formula	space group	case	functional	remark	result	experiment
Sn-alloyed polar Pca2₁ HfO2 with Sn on 18.8% of cation sites	-	zero stress, one Hf26Sn6O64 SQS supercell, coherent switching path through the t-phase	HSE06 on r2SCAN+rVV10 geometries	the tetragonal structure is distorted	calculated band gap (at the transition state) 5.41 eV	-
the 180° domain wall on (100) in tetragonal BaTiO3	-	at -1.5% biaxial strain across the polar axis	r2SCAN+rVV10	not checked against measurements	calculated band gap (of a single domain, on the supercell's k-mesh) 2.31 eV; calculated band gap (with the walls, on the supercell's k-mesh) 2.30 eV; valence band edge relative to a single domain's 0.00 eV; conduction band edge relative to a single domain's -0.01 eV	-
rutile phase of TiO2	-	(001) film coherently strained to RuO2, space group P42/mnm	HSE06 on r2SCAN+rVV10 geometries	not checked against measurements	calculated band gap 3.48 eV	-
tetragonal (P42/nmc) HfO2 with Ti on 3.12% of the cation sites	-	stress-free, one quasi-random Hf31TiO64 cell	HSE06 on r2SCAN+rVV10 geometries	not checked against measurements	calculated band gap (counting any defect levels) 5.23 eV	-
zinc blende Zn0.67Mg0.33O with uncompensated vacancies on 2.08% of the O sites	-	fully relaxed Zn32Mg16O47 supercell, one special quasi-random structure	DFT-PBEsol	the same calculation in HSE06 missed its lab check	calculated band gap (counting any defect levels) 1.62 eV	-
Lu:Hf0.5Zr0.5O2 in the antipolar Pbca phase, 18.8 cation% Lu, with compensating V_O on 4.69% of O sites	-	fully relaxed Hf13Zr13Lu6O61 supercell, one special quasi-random structure	r2SCAN+rVV10	not checked against measurements; a more distorted form of the stress-free antipolar phase is lower	calculated band gap (counting any defect levels) 4.24 eV	-
180° domain wall parallel to (21-30) in MgSe (wurtzite, P6_3mc)	-	stepped IDB* (a kink each 2½ cells), propagating through movement of those kinks, under +3% c-plane biaxial strain	r2SCAN+rVV10	not checked against measurements; small changes of the gap are unreliable	calculated band gap (of a single domain, on the supercell's k-mesh) 2.96 eV; calculated band gap (with the walls, on the supercell's k-mesh) 2.93 eV; valence band edge relative to a single domain's 0.04 eV; conduction band edge relative to a single domain's 0.00 eV	-
La:Hf0.5Zr0.5O2 in the antipolar Pbca phase, 6.25 cation% La, with compensating V_O on 1.56% of O sites	-	-3% biaxial strain relative to the polar phase's (111) plane, lowest-energy orientation for this phase, one Hf15Zr15La2O63 SQS cell	DFT-PBEsol	not checked against measurements	calculated band gap (counting any defect levels) 3.44 eV	-
orthorhombic perovskite SrHfO3	Pnma	-	HSE06 on r2SCAN+rVV10 geometries	-	calculated band gap 5.86 eV	SrHfO3 (Pnma): band gap 6.1 eV (film, spectroscopic ellipsometry)
bilayer α-In2Se3 with oppositely polarized layers (tetrahedral sides outward) in AbBcA BaCcB registry	-	sites labeled bottom to top, uppercase for anions and lowercase for cations	DFT (LDA)	not checked against measurements; a layer's own planes slip at some shifts, so it may keep its form only by symmetry	calculated band gap 0.49 eV	-
layered hexagonal Zn0.67Mg0.33O alloyed with Be (16.7% of the cation sublattice), flat layers imposed	-	fully relaxed Zn24Mg16Be8O48 supercell, one special quasi-random structure	HSE06 on r2SCAN+rVV10 geometries	this method missed its lab check	calculated band gap (counting any defect levels) 3.65 eV	-
(Mg, Hf)-codoped w-AlN with Mg on 16.7% and Hf on 16.7% of cation sites	-	fully relaxed Al32Mg8Hf8N48 supercell, one special quasi-random structure	DFT (r2SCAN)	the same calculation in HSE06 missed its lab check	calculated band gap (counting any defect levels) 2.68 eV	-